MoReS4 in No. 12, isolated sheet, 5 ML
functional: r²SCAN+D3(BJ)-ATM
near-Fermi-level density of states (DOS, window half-width ≈ 0.2 eV): 0.432 states/eV per atom

HfSiC2 in No. 160, (11-20) surface plane, t_film = 6.6 Å
functional: DFT (LDA)
ionisation energy: 4.08 eV

In3AlP4 in P3m1, (11-20) surface, 8.1 Å film
functional: DFT-PBEsol
surface formation energy: 0.63 J m-2

Ti2TaNbC4 in R3m, neutral Ti-on-Nb antisite, 32-atom cell
functional: DFT-PBEsol
near-Fermi-level density of states (DOS, window half-width ≈ 0.4 eV): 0.287 states/eV per atom

AlBNP in No. 187, neutral antisite B on the P sublattice, supercell size: 48 atoms
functional: PBE+D3(BJ)
average outward breathing displacement of the defect's nearest neighbours: -0.131 angstrom
largest displacement of a host atom: 0.131 angstrom

Hf2W2N5 in No. 12, (010) surface plane, t_film = 6.4 Å
functional: DFT-PBEsol
surface formation energy: 1.50 J m-2

6H-cadmium diiodide in No. 164, isolated sheet, 4 ML
functional: revPBE+D3(BJ)
CBM depth below vacuum: 3.69 eV

CoRu3 in No. 221
functional: DFT-PBE
E_form: 0.15 eV/atom

2H-metallic silver, substitutional Si dopant, substituted fraction x = 1/36
functional: DFT (LDA)
remark: doubtful: it includes the strain energy of another functional's geometry
substitution energy: 0.04 eV

half-Heusler YAuSn in No. 216, (110) surface plane, t_film = 11.7 Å
functional: DFT-PBEsol
surface formation energy: 1.41 J m-2

wurtzite magnesium monoxide in No. 186, (10-10) surface plane, t_film = 11.4 Å
functional: hybrid DFT (HSE06)
calculated bandgap energy: 4.35 eV
lab value: bulk MgO (Fm-3m): band gap 7.8 eV (direct)

Ge2InSbTe5 in No. 156
functional: DFT (LDA)
near-Fermi-level density of states (DOS, window half-width ≈ 0.4 eV): 0.330 states/eV per atom

In2AlSb2As in No. 156
functional: DFT-PBEsol
lattice parameter a: 4.431 angstrom
unit-cell edge length c: 10.81 angstrom
density: 5.196 g/cm³
⟨dNN⟩: 2.639 angstrom
smallest interatomic separation: 2.458 angstrom

MnP-type chromium(III) phosphide in No. 62, (100) surface plane, t_film = 7.9 Å
functional: DFT (r2SCAN)
remark: doubtful
calculated bandgap energy: 0.00 eV

δ1-molybdenum mononitride, (11-20) surface plane, t_film = 5.7 Å
functional: DFT (r2SCAN)
work function φ: 4.46 eV
lab value: MoN (phase not stated): work function 5.33 eV (capacitor top electrode material)

iron thiophosphate in No. 12
functional: rev-vdW-DF2
maximum local spin moment: 3.090 μ_B
lab value: ordered moment 4.52 μB (monoclinic layered, single crystal, for Fe, 2 K, single-crystal neutron diffraction)